Simulation summary

- tin monoxide (Pmn21, #31), two-dimensional (2D) nanosheet, 2 layers: PBE0@PBE computed minimum direct band gap 3.836 eV [observed: bulk SnO (P4/nmm): smallest direct gap = 2.27 eV]
- Nb3HfN4 (Imm2, #44), (100) surface, 4.5 Å film: GGA-PBE WF 3.88 eV
- fluorite-type CuAl2: GGA-PBEsol D(E) averaged from about 0.4 eV below to about 0.4 eV above E_F 0.272 states/eV per atom
- γ-germanium nitride (Fd-3m, #227): r²SCAN computed largest gap near E_F 2.657 eV, computed energy of the lowest unoccupied state relative to the highest occupied state 2.657 eV
- wurtzite Si0.5Ge0.5 (P63mc, #186), (10-10) surface, 13.5 Å film, hydrogen-capped: HSE06@PBE electron affinity χ 3.35 eV
- CdLi2SiGe2 (R3m, #160), neutral Si vacancy (VSi), 24-atom cell: GGA-PBE (remark: doubtful) largest atomic shift in the host crystal 2.153 angstrom
- α-germanium selenide (Pnma, #62), two-dimensional (2D) nanosheet, 3 layers: rev-vdW-DF2 computed bandgap 0.87 eV [observed: GeSe (Pnma): band gap = 1.26 eV (nanostructure, 4 layers, diffuse reflectance)]
- BiSbTe3 (R-3m, #166), two-dimensional (2D) nanosheet, 2 layers: DFT-LDA electron affinity χ 4.56 eV
- Sn2Mo (P6222, #180): DFT-LDA computed bandgap 0.17 eV
- AlGa3N3P (Cm, #8), Zn replacing Ga (ZnGa) (site 3 of 3), 5.56% Zn: r²SCAN unit-cell edge length a 12.41 angstrom, cell parameter along the b axis 3.277 angstrom, cell parameter along the c axis 5.802 angstrom, ⟨d⟩ from the doped site to its 4 NNs 2.117 angstrom, ΔV_atom/V_atom -0.513 %
- Cu6Te2SSe3 (P3m1, #156): GGA-PBEsol (remark: doubtful: the cell and its end members may not have kept one structure) enthalpy of mixing ΔH_mix from the P3m1 end members Cu2SSe and Cu2TeSe 7.566 meV atom⁻¹
- Pd2PtIrSi4 (Pm, #6), neutral Pd vacancy (VPd) (next to 2 Pd, 2 Pt and 6 Si), 32-atom cell, from the pure elements: r²SCAN ΔE_f 2.12 eV
- ordered W0.75Mo0.25S1.5Te0.5 (Pm, #6): PW91 (remark: doubtful: it includes the strain energy of another functional's geometry) ΔE_f -0.65 eV per atom
- CSi3 (R-3, #148): GFN1-xTB (tight binding) D(E) averaged from about 0.4 eV below to about 0.4 eV above E_F 0.238 states/eV per atom
- ordered Sn0.5Ge0.5O2 (Cmmm, #65), (010) surface, 9.8 Å film: GGA-PBEsol VBM depth below vacuum 7.20 eV
- NaBiF6 (Fm-3m), neutral Bi interstitial, 32-atom cell: GGA-PBEsol computed largest gap near E_F 3.850 eV, computed energy of the lowest unoccupied state relative to the highest occupied state 0.000 eV
- ordered In0.2Ga0.8Sb (Cm, #8), neutral Sb vacancy (VSb) (site 2 of 5), 30-atom cell, from the pure elements: GGA-PBEsol (remark: doubtful) ΔE_f 2.62 eV
- MnP-type nickel germanide, (001) surface, 8.6 Å film: RPBE D(E) averaged from about 0.2 eV below to about 0.2 eV above E_F 0.483 states/eV per atom
- iron selenide (P63/mmc, #194), (10-10) surface, 6.4 Å film: MACE-MPA-0 (machine-learned potential) surface energy 0.43 J m⁻²
- orthorhombic magnesium silicon nitride (Pna21, #33): PBE+D3(BJ) volume 10.7 Å³/atom
- GaAl4Sb5 (Imm2): PBE+D4 volume 29.1 Å³/atom
- ordered PtGe0.5Si0.5 (Pmma, #51), (100) surface, 4.9 Å film: vdW-DF WF 4.87 eV
- HfZr3O8 (P1): GGA-PBEsol hole eff. mass (directional harmonic avg.) 1.911 m₀, arithmetic mean of the Voigt and Reuss shear moduli 106.5 GPa, isotropic Young's modulus in the Voigt–Reuss–Hill (VRH) scheme 273.7 GPa, maximum zone-centre phonon frequency ω_max of the modelled cell 715.2 cm-1, enthalpy of mixing ΔH_mix from the Pca21 end members ZrO2 and HfO2 0.170 meV atom⁻¹, isotropic Poisson ratio (VRH) 0.285
- ordered MoSSe0.5Te0.5 (Cm, #8): PET-OMat-S+D3(BJ) (machine-learned potential) arithmetic mean of the Voigt and Reuss shear moduli 39.22 GPa, isotropic Young's modulus in the Voigt–Reuss–Hill (VRH) scheme 96.83 GPa, isotropic Poisson ratio (VRH) 0.234
- ordered PtS0.75Se0.75Te0.5 (Pm, #6): r²SCAN D(E) averaged from about 0.4 eV below to about 0.4 eV above E_F 0.187 states/eV per atom
- ordered Sb2S0.5Se1.5Te (Cm, #8), two-dimensional (2D) nanosheet, 2 layers: r2SCAN+rVV10 (remark: doubtful) conduction-band effective mass 0.14 m₀
- Sn2Si4C5Ge (P3m1, #156), neutral interstitial H atom (H_i), 36-atom cell: GGA-PBEsol D(E) averaged from about 0.4 eV below to about 0.4 eV above E_F 0.104 states/eV per atom
- NiCuAl (P3m1), (11-20) surface, 4.0 Å film: MACE-MPA-0 (machine-learned potential) surface energy 1.47 J m⁻²
- marcasite-type osmium diphosphide (Pnnm, #58): revTPSS computed bandgap 0.83 eV [observed: optical gap = 1.2 eV (ceramic, 298 K, approximate, sintered sample, diffuse reflectance)]
- PdNiGeSi (P21/m), (010) surface, 3.4 Å film: GGA-PBE average nearest-neighbor distance ⟨d_NN⟩ 2.283 angstrom, film thickness (nucleus to nucleus) 3.104 angstrom, shortest interatomic distance d_min 2.207 angstrom
- ordered W0.5Mo0.5Si2 (C2/m, #12), (110) surface, 11.8 Å film: GGA-PBEsol average nearest-neighbor distance ⟨d_NN⟩ 2.554 angstrom, film thickness (nucleus to nucleus) 10.62 angstrom, shortest interatomic distance d_min 2.516 angstrom
- Ti3CN2 (Immm, #71), (010) surface, 6.3 Å film: optB88-vdW D(E) averaged from about 0.2 eV below to about 0.2 eV above E_F 0.313 states/eV per atom